Computed values

According to DFT (PBE), NaHSO4 [P21/c] has an atomic volume of 12.5 A^3/atom.

According to PBE+U, V3Mn9O16 [C2] has an E_form of -2.14 eV/atom.

At the r2SCAN meta-GGA level, Na2F [P-3m1] shows a density of states within about 0.2 eV of the Fermi energy of 0.141 states/eV per atom.

At the DFT (PBEsol) level, NbTiCN [R3m] shows a D_calc of 6.787 g/cm³, a mean NN distance of 2.147 Å, a cell parameter a of 3.061 Å, a lattice parameter c of 15.09 Å and an average Ti-site bond length (6 nearest neighbors) of 2.146 Å.

According to optB88-vdW, MoWSe4 [P-6m2] has a lowest zone-centre optic mode frequency (negative when imaginary) of 21.98 cm-1.

At the rSCAN level, a 2D sheet of Nb2S3Se shows a computed bandgap of 0.00 eV.

At the PBEsol+D3(BJ) level, AlBaSiH [P3m1] shows a lowest zone-centre optic mode frequency (negative when imaginary) of 158.1 cm-1.

At the DFT (PBEsol) level, TiNb6N7 [R-3m] shows a density of states within about 0.4 eV of the Fermi energy of 0.463 states/eV per atom.

At the PBE+U level, Ni3TiEu2 [P-3] shows an E_form of -0.05 eV/atom.

According to DFT (PBEsol), BaPtSi3 [I4mm] (-1% uniaxial strain along [001]) has a ⟨ε⊥⟩ of 0.296 %.

At the r2SCAN meta-GGA level, Ru4Pt2NiAl7 [P4mm] shows a cell parameter a of 3.020 Å, a lattice parameter c of 20.46 Å, a D_calc of 9.273 g/cm³, a mean NN distance of 2.552 Å, a minimum first-shell coordination distance d_min of Pt of 2.613 Å and a first-shell Pt bond distance (max.) of 3.020 Å.

According to DFT (PBE), Cs2BrI [P4/mmm] has a me* of 0.31 m₀.

At the DFT (PBE) level, TiSnS4 [Imma] shows an atomic volume of 22.5 A^3/atom.

According to PET-OMAD-S+D3(BJ) (machine-learned potential), Ba2HfZrO6 [Fm-3m] (+3% uniaxial strain along [110]) has an atomic volume of 14.4 A^3/atom.

According to DFT (PBE), PtHf4Si3 [Pm] has a density of states within about 0.2 eV of the Fermi energy of 0.583 states/eV per atom.

At the MACE-MPA-0 (machine-learned potential) level, Co4MoTa [P-6m2] (remark: without LO-TO splitting) shows a maximum zone-center phonon frequency (no LO-TO splitting) of 317 cm-1.

According to DFT-LDA, MoWS4 [P-6m2] (-1% equibiaxial strain in (0001)) has an atomic volume of 16.6 A^3/atom.

At the HSE06@PBE level, AlY2BN4 [Cm] shows a computed smallest direct gap of 3.351 eV.

According to MACE-MPA-0 (machine-learned potential), Sr2PtSeO6 [I4/m] has an E_form of -1.64 eV/atom.

According to DFT (PBE), Ti3Sn [Fm-3m] has an E_form of -0.16 eV/atom.

At the r²SCAN+D3(BJ) level, GaNaK2As2 [Ibam] shows an atomic volume of 26.5 A^3/atom. Experimentally, it has a volume of 27.31 Å³/atom (diffraction).

According to r²SCAN+rVV10, Sn5Ge3O8 [Cm] has a computed bandgap of 1.68 eV.

At the GLLB-SC level, a 2D sheet of Zr2S3Se (ε_biax = +1.6% in plane) (remark: doubtful) shows a directionally averaged hole effective mass (harmonic mean) of 1.458 m₀.

At the DFT (PBE) level, Al4NiRh2Ir [Pmm2] shows a density of states within about 0.2 eV of the Fermi energy of 0.420 states/eV per atom.

At the DFT (PBE) level, Pb5GeS4Se2 [C2/m] (remark: doubtful) shows a me* of 0.14 m₀.

According to SevenNet-l3i5 (machine-learned potential), N2OCl [R-3m] (remark: doubtful: it includes the strain energy of another functional's geometry) has an E_form of 1.89 eV/atom.

At the CHGNet 0.3.0 (machine-learned potential) level, FeCrNa2F6 [C2/m] shows a lowest zone-centre optic mode frequency (negative when imaginary) of -236.9 cm-1.

According to r2SCAN meta-GGA, Fe4NiMgO8 [R3m] (-2.4% equibiaxial strain in (0001)) (remark: not the ground state) has a strain component in the direction normal to (0001) of 2.229 %.

According to rigid-ion Morse (force field), dimanganese silicate [Fd-3m] (remark: not the ground state) has a bulk modulus of 151 GPa. Experimentally, Mn2SiO4 (Pnma) has a bulk modulus of 128 GPa (300 K, isothermal, isotropic average).

At the HSE03 level, a sheet of PtSSe (remark: doubtful) shows an EA of 4.69 eV.

At the r²SCAN+D3(BJ)-ATM level, Ru2Cl3Br3 [Pm] (+1% biaxial strain in the (001) plane, other dimensions held) (remark: doubtful) shows a density of states within about 0.4 eV of the Fermi energy of 0.577 states/eV per atom.

According to MS2, Al8P3As5 [Pm] (-1.2% [001] uniaxial strain) has a me* of 0.32 m₀.